Task: estimate the PBE result for monoclinic KLaHf2O6 (C2/m, monoclinic).
Answer: density 5.466 g/cm³, mean distance to the nearest neighbour 2.109 Å, lattice constant a 11.89 Å, lattice constant b 5.754 Å, lattice constant c 6.066 Å and β of the conventional cell 112.5 °

Q: What does r2SCAN give for monoclinic WMo2N3 (Cm, monoclinic)?
A: The density is 11.51 g/cm³, the mean distance to the nearest neighbour is 2.166 Å, the lattice constant a is 12.45 Å, the lattice constant b is 2.846 Å, the lattice constant c is 7.556 Å and the β of the conventional cell is 115.9 °.

Q: What does PBE give for rhombohedral ScGaAl2O6 (R3, rhombohedral)?
A: The density is 4.453 g/cm³, the mean distance to the nearest neighbour is 1.928 Å, the lattice constant a is 5.032 Å, the lattice constant c is 13.50 Å and the mean distance from the Sc site to its 6 nearest neighbours is 2.120 Å.

Q: What does PBEsol give for B2 NiMn (Pm-3m)?
A: The density is 7.987 g/cm³, the mean distance to the nearest neighbour is 2.485 Å, the lattice constant a is 2.869 Å and the mean distance from the Mn site to its 12 nearest neighbours is 2.613 Å.
Experiment gives NiMn (Pm-3m) a = 2.97 Å (β, cubic, powder, precipitate isolated from aged Fe-Ni-Mn martensite, X-ray diffraction).

Task: estimate the PBEsol result for tetragonal Li2GeWO6 (P4/m, tetragonal).
Answer: density 6.027 g/cm³, mean distance to the nearest neighbour 1.976 Å, lattice constant a 5.162 Å, lattice constant c 3.787 Å and mean distance from the Ge site to its 6 nearest neighbours 1.894 Å

Task: estimate the PBE result for monoclinic Si4Ge3 (C2/m, monoclinic).
Answer: density 3.944 g/cm³, mean distance to the nearest neighbour 2.506 Å, lattice constant a 13.56 Å, lattice constant b 3.620 Å, lattice constant c 6.212 Å and β of the conventional cell 114.2 °

Task: estimate the PBEsol result for orthorhombic HfNbVMoO8 (Pmmm, orthorhombic).
Answer: density 6.662 g/cm³, mean distance to the nearest neighbour 1.991 Å, lattice constant a 3.104 Å, lattice constant b 6.616 Å, lattice constant c 6.631 Å and mean distance from the Mo site to its 6 nearest neighbours 1.990 Å

Task: estimate the PBE result for trigonal Sn2Si (P3m1, trigonal).
Answer: density 4.793 g/cm³, mean distance to the nearest neighbour 2.649 Å, lattice constant a 4.400 Å, lattice constant c 21.95 Å and mean distance from the Sn site to its 4 nearest neighbours 2.773 Å

Task: estimate the PBE result for tetragonal In3Al2Sb5 (I-4m2, tetragonal).
Answer: density 4.947 g/cm³, mean distance to the nearest neighbour 2.775 Å, lattice constant a 4.575 Å, lattice constant c 32.31 Å and mean distance from the In site to its 4 nearest neighbours 2.852 Å

Q: What does PBE give for trigonal ZrSn3O8 (P3m1, trigonal)?
A: The density is 2.655 g/cm³, the mean distance to the nearest neighbour is 1.938 Å, the lattice constant a is 6.333 Å, the lattice constant c is 10.36 Å and the mean distance from the Sn site to its 4 nearest neighbours is 1.937 Å.

Q: What does PBEsol give for hexagonal TaNbP2 (P-6m2, hexagonal)?
A: The density is 8.974 g/cm³, the mean distance to the nearest neighbour is 2.521 Å, the lattice constant a is 3.287 Å, the lattice constant c is 6.639 Å and the mean distance from the P site to its 6 nearest neighbours is 2.521 Å.

Task: estimate the PBE+D3(BJ) result for tetragonal CuSn7O8 (I4mm, tetragonal).
Answer: density 6.229 g/cm³, mean distance to the nearest neighbour 2.189 Å, lattice constant a 3.834 Å, lattice constant c 37.09 Å and mean distance from the Cu site to its 4 nearest neighbours 1.982 Å

Task: estimate the PBE result for rhombohedral AlCl3 (aluminum trichloride) (R-3c, rhombohedral).
Answer: density 2.611 g/cm³, mean distance to the nearest neighbour 2.362 Å, lattice constant a 6.043 Å, lattice constant c 16.09 Å and mean distance from the Cl site to its 2 nearest neighbours 2.362 Å
In the lab, AlCl3 (C2/m) shows a density of 2.44 g/cm³ (given as relative density).

Q: What does r2SCAN give for orthorhombic SnSrZr2O6 (Cmmm, orthorhombic)?
A: The density is 5.774 g/cm³, the mean distance to the nearest neighbour is 2.197 Å, the lattice constant a is 8.097 Å, the lattice constant b is 8.217 Å, the lattice constant c is 4.191 Å and the mean distance from the Sn site to its 12 nearest neighbours is 2.934 Å.

Task: estimate the PBE result for rhombohedral YSc2GaN4 (R3m, rhombohedral) (R3m order with 30% unlike pairs).
Answer: density 5.324 g/cm³, mean distance to the nearest neighbour 2.261 Å, lattice constant a 3.247 Å and lattice constant c 62.42 Å

Q: What does PBEsol give for NbTiN2 (P4/mmm)?
A: The density is 7.040 g/cm³, the mean distance to the nearest neighbour is 2.149 Å, the lattice constant a is 3.044 Å, the lattice constant c is 4.298 Å and the mean distance from the Nb site to its 6 nearest neighbours is 2.151 Å.

Q: What does PBE give for orthorhombic ZrSi2 (zirconium disilicide) (Cmcm, orthorhombic)?
A: The density is 4.854 g/cm³, the mean distance to the nearest neighbour is 2.584 Å, the lattice constant a is 3.705 Å, the lattice constant c is 3.680 Å and the mean distance from the Zr site to its 10 nearest neighbours is 2.817 Å.
As measured, ZrSi2 (Cmcm) has a density of 4.9 g/cm³ (theoretical density) and a = 3.72, b = 14.76, c = 3.67 Å (diffraction, on the paper's own axes).

Q: What does PBE+D3(BJ) give for trigonal AuSb2GaSe5 (P3m1, trigonal)?
A: The density is 7.181 g/cm³, the mean distance to the nearest neighbour is 2.748 Å, the lattice constant a is 3.965 Å, the lattice constant c is 15.37 Å and the mean distance from the Au site to its 6 nearest neighbours is 2.739 Å.

Task: estimate the PBEsol result for rhombohedral Mg3ZnO4 (R-3m, rhombohedral).
Answer: density 4.447 g/cm³, mean distance to the nearest neighbour 2.107 Å, lattice constant a 2.992 Å, lattice constant c 29.23 Å and shortest distance from Zn to another atom 2.134 Å

Q: What does PBEsol give for monoclinic Cu2Sc2S3Se (C2, monoclinic)?
A: The density is 3.860 g/cm³, the mean distance to the nearest neighbour is 2.343 Å, the lattice constant a is 12.52 Å, the lattice constant b is 5.515 Å, the lattice constant c is 5.362 Å and the β of the conventional cell is 114.3 °.

Task: estimate the LDA result for hexagonal TaC (tantalum monocarbide) (P-62m, hexagonal).
Answer: density 13.72 g/cm³, mean distance to the nearest neighbour 2.141 Å, lattice constant a 5.215 Å, lattice constant c 2.974 Å and mean distance from the C site to its 5 nearest neighbours 2.161 Å
As measured, TaC (fcc, Fm-3m) has a density of 14.5 g/cm³.

Task: estimate the r2SCAN result for tetragonal PtTe (P42/mmc, tetragonal).
Answer: density 10.08 g/cm³, mean distance to the nearest neighbour 2.608 Å, lattice constant a 3.950 Å, lattice constant c 6.814 Å and mean distance from the Te site to its 4 nearest neighbours 2.608 Å

Q: What does PBE+D3(BJ) give for ZrWSSe3 (P3m1)?
A: The density is 7.088 g/cm³, the mean distance to the nearest neighbour is 2.572 Å, the lattice constant a is 3.420 Å, the lattice constant c is 12.59 Å and the mean distance from the Zr site to its 6 nearest neighbours is 2.648 Å.

Task: estimate the PBE result for orthorhombic AlMo (Cmmm, orthorhombic).
Answer: density 6.660 g/cm³, mean distance to the nearest neighbour 2.703 Å, lattice constant a 3.312 Å, lattice constant b 4.333 Å, lattice constant c 4.272 Å and mean distance from the Al site to its 14 nearest neighbours 2.894 Å